Calculated properties

Within rMS-RPBEl, Sc$_2$S (No. 186) is found to have a mean atomic volume of 21.2 Å³/atom. Within r²SCAN+rVV10, ScLiK$_2$I$_2$Br$_4$ (No. 87) (under biaxial strain of +0.75% in the (110) plane) is found to have a mean atomic volume of 31.4 Å³/atom. Within DFT-HSE06, Al$_2$Pd (No. 225) (under biaxial strain of +1.2% in the (001) plane) is found to have a mean atomic volume of 17.3 Å³/atom. PdSe$_2$F (No. 20) (uniaxial strain ∥ [100]: +3%) was studied in r²SCAN-L, where its mean atomic volume equals 19.5 Å³/atom. Within PET-OMat-S (machine-learned potential), rutile VO2 (P42/mnm) (+2% uniaxial strain along [110]) is found to have a mean atomic volume of 10.4 Å³/atom. As measured, unstrained VO2 (P42/mnm) has a volume of 9.77 Å³/atom (diffraction). Within DFT-HSE06, InN (indium(III) nitride) (No. 216) (at p = 2.5 GPa) is found to have a mean atomic volume of 15.2 Å³/atom. As measured, InN (P63mc) at ambient pressure has a volume of 15.39 Å³/atom (diffraction). Within DFT-HSE06, AlPd$_2$Y (No. 194) (at p = 6 GPa) is found to have a mean atomic volume of 17.9 Å³/atom. Na2LaScSeS3 (Pm) (+2% biaxial strain in the (010) plane) was studied in DFT-r2SCAN, where its mean atomic volume equals 24.3 Å³/atom. AlVO4 (Cmcm) was studied in r²SCAN+D3(BJ)-ATM, where its mean atomic volume equals 10.7 Å³/atom. Within vdW-DF, BaPdO3 (C2/m) is found to have a mean atomic volume of 15.9 Å³/atom. LaTeF (No. 166) was studied in DFT-r2SCAN, where its mean atomic volume equals 28.8 Å³/atom. rock-salt calcium monotelluride (No. 225) was studied in MS1, where its mean atomic volume equals 33.3 Å³/atom. Experimentally, it has a volume of 31.93 Å³/atom (diffraction).